Computed values

ZnSnSb2 (I-42d) was studied in PBEsol (remark: without LO-TO splitting), where its highest-frequency Γ mode without LO–TO splitting equals 201 1/cm.
Within PET-OMAD-S (machine-learned potential), TaMoAs2 (Imm2) (remark: without LO-TO splitting) is found to have a highest-frequency Γ mode without LO–TO splitting of 274 1/cm.
Within r2SCAN, Mg2Y6Ga3Si (I4mm) (-0.8% equibiaxial strain in (001)) (remark: without LO-TO splitting) is found to have a highest-frequency Γ mode without LO–TO splitting of 242 1/cm.
B19 MoRh (Pmma) was studied in PET-OMAD-S (machine-learned potential) (remark: without LO-TO splitting), where its highest-frequency Γ mode without LO–TO splitting equals 212 1/cm.
Within PBEsol, Pb2NbO4 (I4/mmm) (remark: without LO-TO splitting) is found to have a highest-frequency Γ mode without LO–TO splitting of 541 1/cm.
Within r2SCAN, SrSiTeO6 (P-6c2) (constrained to the BaSiTeO6 lattice) (remark: without LO-TO splitting) is found to have a highest-frequency Γ mode without LO–TO splitting of 795 1/cm.
Within r2SCAN, RhNi3Zn4 (P4/mmm) (remark: without LO-TO splitting) is found to have a highest-frequency Γ mode without LO–TO splitting of 275 1/cm.
V2Au (C2/m) (under uniaxial strain of -2.4% in the [001] direction) was studied in PBEsol (remark: without LO-TO splitting), where its highest-frequency Γ mode without LO–TO splitting equals 313 1/cm.
Within r2SCAN, Y3AlN4 (R3m) (constrained to the In3AlN4 lattice) (remark: without LO-TO splitting) is found to have a highest-frequency Γ mode without LO–TO splitting of 870 1/cm.
Within PBEsol, Heusler TiNi2In (remark: without LO-TO splitting) is found to have a highest-frequency Γ mode without LO–TO splitting of 223 1/cm.
K2CdGeSe4 (I-42m) was studied in r2SCAN+D3(BJ) (remark: without LO-TO splitting), where its highest-frequency Γ mode without LO–TO splitting equals 275 1/cm.
Rb3SO4F (P-43m) was studied in SevenNet-l3i5 (machine-learned potential) (remark: without LO-TO splitting), where its highest-frequency Γ mode without LO–TO splitting equals 1026 1/cm.
Within PET-OMAD-S (machine-learned potential), Y2C electride (+0.8% equibiaxial strain in (0001)) (remark: without LO-TO splitting) is found to have a highest-frequency Γ mode without LO–TO splitting of 400 1/cm.
Experimentally, TaS2 (P63/mmc) has a highest zone-centre phonon of 400 cm⁻¹ (2H, Raman spectroscopy). 2H-TaS2 (P63/mmc) was studied in r2SCAN+D3(BJ) (remark: without LO-TO splitting), where its highest-frequency Γ mode without LO–TO splitting equals 407 1/cm.
CsCl2 (I4/mmm) was studied in r2SCAN+D4 (remark: without LO-TO splitting), where its highest-frequency Γ mode without LO–TO splitting equals 339 1/cm.
As measured, NiSi (Pnma) has a highest zone-centre phonon of 398 cm⁻¹ (film, Raman scattering at room temperature). NiSi (P213) (constrained to the NiGe lattice) was studied in r2SCAN (remark: without LO-TO splitting), where its highest-frequency Γ mode without LO–TO splitting equals 311 1/cm.
SnGe3SeTe3 (Pm) was studied in rVV10 (remark: without LO-TO splitting), where its highest-frequency Γ mode without LO–TO splitting equals 194 1/cm.
Within r2SCAN, Ba2CaNbO6 (C2/m) (-4.5% uniaxial deformation along [100], cell otherwise fixed) (remark: without LO-TO splitting) is found to have a highest-frequency Γ mode without LO–TO splitting of 786 1/cm.
Within PET-OMAD-S (machine-learned potential), Y2HfTi3Ir4 (C222) (remark: without LO-TO splitting) is found to have a highest-frequency Γ mode without LO–TO splitting of 316 1/cm.
Within r2SCAN, YTi2InC (P4/mmm) (remark: without LO-TO splitting) is found to have a highest-frequency Γ mode without LO–TO splitting of 594 1/cm.
Within PBEsol, Tl2BaSn2Te4 (C2/m) (under uniaxial strain of -3% in the [010] direction) (remark: without LO-TO splitting) is found to have a highest-frequency Γ mode without LO–TO splitting of 148 1/cm.
YZn2SbO6 (R3) was studied in r2SCAN+D3(BJ) (remark: without LO-TO splitting), where its highest-frequency Γ mode without LO–TO splitting equals 711 1/cm.
Within r2SCAN, MgSiF6 (Fm-3m) (remark: without LO-TO splitting) is found to have a highest-frequency Γ mode without LO–TO splitting of 740 1/cm.
Ti5MoCo4 (P4/mmm) (-1.5% equibiaxial strain in (110)) was studied in MACE-MPA-0 (machine-learned potential) (remark: without LO-TO splitting), where its highest-frequency Γ mode without LO–TO splitting equals 321 1/cm.
Measurements on FeSi (cubic, P213) find a highest zone-centre phonon of 466 cm⁻¹ (single crystal, 20 K, infrared reflectivity with Kramers-Kronig analysis). Within r2SCAN, FeSi (Pm-3m) (remark: without LO-TO splitting) is found to have a highest-frequency Γ mode without LO–TO splitting of 340 1/cm.
MgHgTe2 (P-4m2) (+1% equibiaxial strain in (001)) was studied in HSE06 (remark: without LO-TO splitting), where its highest-frequency Γ mode without LO–TO splitting equals 246 1/cm.
Within N12, CdHgSeTe (Pm) (+0.8% uniaxial strain along [001]) (remark: without LO-TO splitting) is found to have a highest-frequency Γ mode without LO–TO splitting of 164 1/cm.
Within r2SCAN, NaLiBe2As2 (P-3m1) (remark: without LO-TO splitting) is found to have a highest-frequency Γ mode without LO–TO splitting of 599 1/cm.
Within PET-OMAD-S (machine-learned potential), MnP-type WP (+3% equibiaxial strain in (001)) (remark: without LO-TO splitting) is found to have a highest-frequency Γ mode without LO–TO splitting of 413 1/cm.
Ni4ZnSb (C2/m) was studied in PBEsol (remark: without LO-TO splitting), where its highest-frequency Γ mode without LO–TO splitting equals 264 1/cm.
Within r2SCAN, ZrPtO4 (I41md) (on the lattice of TiPtO4) (remark: without LO-TO splitting) is found to have a highest-frequency Γ mode without LO–TO splitting of 900 1/cm.
SnBrI3 (P21) (at p = 4 GPa) was studied in r2SCAN+D3(BJ) (remark: doubtful; without LO-TO splitting), where its highest-frequency Γ mode without LO–TO splitting equals 267 1/cm.